Simulation summary

In experiments on Ba2InSe5Y (Cmc21), the band gap is 2.31 eV (powder, diffuse reflectance). According to r²SCANh, Ba2InSe5Y (Cmc21, no. 36) has a theoretical band gap of 2.20 eV.
Experiment gives FeGdO3 (Pnma) a highest zone-centre phonon of 640.5 cm⁻¹ (powder, 80 K, Raman). According to r²SCAN+U, harmonic, orthorhombic FeGdO3 (remark: without LO-TO splitting) has a highest zone-center phonon of 649 cm-1.
At the r²SCAN0 level, Bi2Ge3O9 (P63/m, no. 176) shows a bulk modulus of 49 GPa.
At the vdW-DF2 level, CrO2Pd delafossite shows a bulk modulus of 151 GPa.
At the BLYP level, thortveitite-type Mn2O7P2 (C2/m, no. 12) shows a spin moment of Mn of 4.16 μB.
When RuO2 (Pa-3) is measured, the bulk modulus is 399 GPa (cubic Pa-3). According to rev-vdW-DF2, RuO2 (Pa-3) has a bulk modulus of 295 GPa.
According to PBE+U, MgFe2O4 (Imma) (remark: without LO-TO splitting) has a highest zone-center phonon of 655 cm-1.
In experiments on FeO4V2 (Fd-3m), the volume is 10.79 Å³/atom (diffraction). At the r²SCAN+U level, spinel FeO4V2 shows a volume of 10.9 Å³/atom.
In the lab, SeSr (Fm-3m) shows a zone-centre TO phonon of 141 cm⁻¹. At the r²SCAN level, rocksalt SeSr shows a TO phonon at Γ of 135 cm⁻¹.
When BaFe2Se3 (Pnma) is measured, the ordered moment is 2.8 μB (orthorhombic Pnma, powder, for Fe, neutron scattering). According to r²SCAN+rVV10, BaFe2Se3 (Pnma, no. 62) has a spin moment of Fe of 3.18 μB.
According to LDA, MoBr3 (Pmmn) has a magnetic moment of 0.00 μB/atom.
At the B3LYP level, Ag11KO16V4 (Pbca, no. 61) (geometry optimized with r2SCAN) shows a theoretical least direct gap of 2.48 eV.
Measurements on BaSe (Fm-3m) find a bulk modulus of 36 GPa (rock-salt). According to PBE, rock-salt BaSe (Fm-3m) has a bulk modulus of 36 GPa.
At the vdW-DF-cx level, marcasite FeTe2 shows a magnetic moment of 0.00 μB/atom.
In experiments on GaP (F-43m), the formation enthalpy is -103.8 kJ/mol (from red phosphorus). According to BEEF-vdW, with its ensemble's spread, zincblende GaP (F-43m, no. 216) has a formation energy of -0.44 eV/atom.
Measurements on K2O13Ti6 (C2/m) find a volume of 12.73 Å³/atom (diffraction). According to RPBE, jeppeite (K2O13Ti6) has a volume of 13.4 Å³/atom.
When SnCl2 (Pnma) is measured, the band gap is 3.9 eV (300 K, diffuse reflectance). According to LAK, cotunnite-type SnCl2 (Pnma) (on the r2SCAN+rVV10 structure) has a theoretical least direct gap of 3.85 eV.
At the PBE0 level, α-ClIn (lattice parameters and atomic positions from r2SCAN+rVV10) shows a theoretical band gap of 3.25 eV.
At the LDA level, PbSe2Ta (P-6m2, no. 187) shows a formation energy of -0.70 eV/atom.
According to RPBE, B2 CoZr (Pm-3m, no. 221) has a magnetic moment of 0.48 μB/atom.
According to BEEF-vdW, GdH2NO5 (P21, no. 4) has a spin moment of Gd of 6.87 μB.
In experiments on NaSc(SeO3)2 (Pnma), the optical gap is 5.5 eV (298 K, UV-vis diffuse reflectance). At the G₀W₀@PBE level, NaSc(SeO3)2 (Pnma) (on the r2SCAN structure) shows a theoretical least direct gap of 6.36 eV.
Experimentally, Si2Th (P6/mmm) has a formation enthalpy of -174.1 kJ/mol (hexagonal, 298 K). According to vdW-DF-cx, Si2Th (P6/mmm, no. 191) has a formation energy of -0.66 eV/atom.
At the RPBE level, spinel CdCr2Se4 (Fd-3m, no. 227) shows a formation energy of -0.55 eV/atom.
Experiment gives ZnMn2O4 (I41/amd) a volume of 10.80 Å³/atom (diffraction). According to B3LYP, ZnMn2O4 (I41/amd) has a volume of 11.1 Å³/atom.
Experimentally, FeSO4·H2O (C2/c) has a formation enthalpy of -297.3 kcal/mol for FeSO4(H2O) (szomolnokite). At the HSE06 level, szomolnokite (FeSO4·H2O) (C2/c, no. 15) shows a formation energy of -1.42 eV/atom.
In the lab, AuSc (Pm-3m) shows a volume of 19.14 Å³/atom (diffraction). According to PBE0, CsCl-type AuSc has a volume of 19.5 Å³/atom.
At the LAK level, full-Heusler GaHfPd2 shows a volume of 16.9 Å³/atom.
In experiments on Na2O2 (P-62m), the volume is 12.48 Å³/atom (diffraction). At the PBE level, Na2O2 (P-62m, no. 189) shows a volume of 12.8 Å³/atom.
According to PET-MAD (a learned potential that was trained on r²SCAN), at its own relaxed structure and not DFT's, Ir3La (R-3m, no. 166) has a volume of 18.7 Å³/atom.
According to LAK, MgCu2-type Al2Gd has a volume of 20.8 Å³/atom.
Experiment gives InVO4 (Cmcm) a = 5.758, b = 8.53, c = 6.587 Å (powder X-ray diffraction, on the paper's own axes). At the rVV10 level, InVO4 (Cmcm) shows a lattice constant a of 5.823 Å, a lattice constant b of 8.588 Å and a lattice constant c of 6.720 Å.